Computed values

MS-PBEl gives Hf2TiNiSi4 [Pmm2] (remark: doubtful: it includes the strain energy of another functional's geometry) a ΔEf of -0.4 eV/atom. HSE06 gives Tl2VSCl5 [I4mm, no. 107] (+2% biaxial strain in the (001) plane) a mean atomic volume of 27 Å³/atom. PBEsol+SOC predicts that Pd9NiAg2 [P4/mmm, no. 123] has a theoretical energy gap of 0.0 eV. r²SCAN predicts that NiO [I4/mmm, no. 139] (remark: not the ground state) has a net magnetization of 1.0 Bohr magnetons per atom. r²SCAN predicts that Sn3Ge7Si2 [Cm, no. 8] (+2% biaxial strain in the (010) plane, other dimensions held) has a mean distance to the closest neighbouring atom of 2.522 Å, a smallest first-neighbour distance of germanium of 2.439 Å and a first-shell Ge bond distance (max.) of 2.703 Å. r²SCAN gives Rh (+2% biaxial strain in the (110) plane, other dimensions held) a mean distance to the closest neighbouring atom of 2.687 Å, a smallest first-neighbour distance of rhodium of 2.687 Å and a first-shell Rh bond distance (max.) of 2.740 Å. HSE06 predicts that Pb5SnTe6 [C2/m, no. 12] has an a of 7.947 Å, a cell length b of 13.76 Å, a unit-cell parameter c of 7.949 Å, a density of 7.779 g cm⁻³, a mean distance to the closest neighbouring atom of 3.219 Å and a conventional unit-cell parameter β of 109.5 °. HSE12 gives D1a WNi4 (on the lattice of MnNi4) a DOS near EF (about ±0.2 eV) of 0.438 states/eV per atom. PET-OMAD-S (machine-learned potential) predicts that LaAuSbBi [Pmm2] has a ΔEf of -0.7 eV/atom. rev-vdW-DF2 gives As2Ga2S3Te3 [R3m, no. 160] (+1% biaxial strain in the (0001) plane, other dimensions held) a strain energy of 1.648 meV/atom and an avg. in-plane stress (+ = tension) of 1.174 GPa. optB88-vdW predicts that Mn2C [P63/mmc, no. 194] has a DOS near EF (about ±0.2 eV) of 0.536 states/eV per atom. r²SCAN predicts that MnAl12 [Im-3] (+0.75% uniaxial strain along [111]) has a mean atomic volume of 16 Å³/atom. AM05 predicts that VRuCoPd [Pmmm, no. 47] has a mean atomic volume of 12 Å³/atom. PBEsol predicts that CoPd2NiSi4 [Pm] (-2% biaxial strain in the (001) plane) has a DOS near EF (about ±0.4 eV) of 0.280 states/eV per atom, a strain energy of 11.63 meV/atom and an avg. in-plane stress (+ = tension) of -7.159 GPa. Experiment gives unstrained Sr3Cr2O8 (trigonal R-3m) a = 5.572, c = 20.172 Å (300 K, powder XRD). r²SCAN gives Sr3Cr2O8 [R-3m, no. 166] (+1.5% uniaxial strain along [0001]) an a of 5.538 Å, a unit-cell parameter c of 20.56 Å, a density of 4.513 g cm⁻³, a mean distance to the closest neighbouring atom of 1.892 Å, a smallest first-neighbour distance of oxygen of 1.698 Å and a first-shell O bond distance (max.) of 1.712 Å. PBEsol gives Pb3O4 [Pbam] (+1% biaxial strain in the (001) plane, other dimensions held) a hole eff. mass (directional harmonic avg.) of 0.472 m_e, a strain energy of 0.911 meV/atom and an avg. in-plane stress (+ = tension) of 0.839 GPa.